DFT results

Within optB88-vdW, TiRh7 (No. 225) is found to have a volume of 14.3 A^3/atom.
CdHgZn2Te4 (No. 8) was studied in SevenNet-0 (machine-learned potential), where its volume equals 32.8 A^3/atom.
Within SevenNet-l3i5 (machine-learned potential), Zn2CoNi (C2/m) is found to have a volume of 12.3 A^3/atom.
Experiment gives unstrained NbC (Fm-3m) a volume of 11.16 Å³/atom (diffraction). Within LDA, rock-salt NbC (Fm-3m) (-1% biaxial strain in the (110) plane) is found to have a volume of 10.9 A^3/atom.
Ag2Pd2AuSn (No. 1) was studied in HSE06, where its volume equals 17.2 A^3/atom.
MgMnCr4Se8 (No. 216) was studied in r2SCAN, where its volume equals 21.8 A^3/atom.
Within LDA, RbKNaSb (P63mc) is found to have a volume of 36.2 A^3/atom.
LiAuH2 (No. 166) (ε_[0001] = -1.5%, uniaxial) was studied in mBEEF, where its volume equals 10.6 A^3/atom.
Within PET-OMat-S (machine-learned potential), Ti2InB6 (No. 166) is found to have a volume of 9.4 A^3/atom.
Within r2SCAN, ordered BaSe0.25Te0.75 (No. 65) (under biaxial strain of -0.8% in the (001) plane) is found to have a volume of 41.8 A^3/atom.
Within SG4, half-Heusler ZrNiGe (under biaxial strain of +1.5% in the (001) plane) is found to have a volume of 16.8 A^3/atom.
Within HSE06, Sc4BiSb3S4 (No. 107) is found to have a volume of 22.7 A^3/atom.
TiRhSi (No. 194) was studied in HSE06, where its volume equals 13.8 A^3/atom.
Within mBEEF, AgTl2AsTe2 (No. 119) is found to have a volume of 33.4 A^3/atom.
CaCrMnP2 (No. 119) (under biaxial strain of -1.5% in the (100) plane) was studied in PBEsol, where its volume equals 14.4 A^3/atom.
Ir5RhSi4 (No. 12) was studied in MACE-MPA-0 (machine-learned potential), where its volume equals 14.4 A^3/atom.